First-principles data

defect chalcopyrite ZnGa2Se4 [I-4] / PET-OMAD-S (machine-learned potential) / volume per atom: 23.5 Å^3/atom
CaMg2Y3Te3Se3 [#8] / DFT (r2SCAN) / volume per atom: 26.0 Å^3/atom
Al2SeSBr2 [#2] / rVV10 / volume per atom: 27.3 Å^3/atom
B2 nickel monoaluminide [#221], +2% uniaxial strain along [110] / PET-MAD-S 1.6 (machine-learned potential) / volume per atom: 11.8 Å^3/atom [experiment: unstrained NiAl (Pm-3m): volume 11.96 Å³/atom (diffraction)]
GaAl3AsSb3 [#38], at 4 GPa / DFT (PBEsol) / volume per atom: 25.8 Å^3/atom
Ca2MgNAs [#123] / DFT-LDA / volume per atom: 18.2 Å^3/atom
Mo6RhNi [#200] / hybrid DFT (HSE06) / volume per atom: 14.6 Å^3/atom
LiMgSb [#186] / DFT (PBEsol) / volume per atom: 23.7 Å^3/atom
RbSrBi [#129] / hybrid DFT (HSE06) / volume per atom: 48.2 Å^3/atom
AgGeNS [#15] / SevenNet-l3i5+D3(BJ) (machine-learned potential) / volume per atom: 19.6 Å^3/atom
K2GeAs2 [#72] / DFT (PBEsol) / volume per atom: 30.2 Å^3/atom [experiment: volume 30.58 Å³/atom (diffraction)]
SrCa3O4 [#221] / DFT (PBEsol) / volume per atom: 14.5 Å^3/atom